DFT results

tetragonal FeNi3 (I4/mmm, tetragonal), on the lattice of FePd3 / PBEsol+SOC / near-Fermi-level density of states (DOS, window half-width ≈ 0.2 eV): 1.312 states/eV per atom / largest on-site spin moment: 3.113 μB / largest orbital moment magnitude on any atom: 0.080 μB [measured: unstrained FeNi3 (Cu3Au type, Pm-3m): ordered moment = 2.97 μB (for Fe, ordered, neutron diffraction)]
orthorhombic TiNb3 (Immm, orthorhombic) / r²SCAN+rVV10 / average volume per atom: 17.6 Å3/atom
orthorhombic Mg3Hf2TiZr3Pd3 (Cmm2, orthorhombic) / PET-OMat-S (machine-learned potential) / shear sound speed (polycrystalline): 2.129 km s⁻¹ / Debye temperature derived from elastic moduli: 262.0 K
tetragonal NbPt2Zn3 (P4/mmm, tetragonal) / DFT-HSE06 / calculated energy gap: 0.00 eV
trigonal NbWSeTe3 (P3m1, trigonal) / r²SCAN+rVV10 / ρ: 8.089 g/cm³ / ⟨dNN⟩: 2.695 Å / lattice constant a: 3.557 Å / lattice parameter c: 13.84 Å / W-site bond length averaged over the 6 nearest neighbours: 2.727 Å
triclinic MgHgSi2As3P (P1, triclinic) / DFT-r2SCAN / ρ: 4.853 g/cm³ / ⟨dNN⟩: 2.371 Å / lattice constant a: 5.818 Å / unit-cell parameter b: 5.867 Å / lattice parameter c: 6.759 Å / Si-site bond length averaged over the 4 nearest neighbours: 2.336 Å
orthorhombic GaAl2N3 (Immm, orthorhombic), -0.75% biaxial strain in the (010) plane / HSEsol / calculated minimum vertical band gap: 4.379 eV [measured: GaAl2N3 (alloy, P63mc): band gap = 4.87 eV (film, optical transmittance and reflectance)]
tetragonal Ru5Co (P4/mmm, tetragonal) / DFT-r2SCAN / average volume per atom: 13.2 Å3/atom
trigonal Ba3SrNb2O9 (P-3m1, trigonal) / DFT-HSE06 / calculated energy gap: 4.55 eV
triclinic NaAgHgGeSSe3 (P1, triclinic) / HSE12 (remark: doubtful: it includes the strain energy of another functional's geometry) / alloy formation enthalpy from the Cm parent compounds Ag2HgGeSSe3 and Na2HgGeSSe3: 0.449 meV/atom
Ba2AuCu (Amm2) / PET-MAD-S 1.6 (machine-learned potential) / lowest zone-center optical phonon frequency (negative if imaginary): 59.65 cm^-1
monoclinic YScIn2N4 (C2/m, monoclinic) / DFT-r2SCAN / ΔHf: -0.98 eV per atom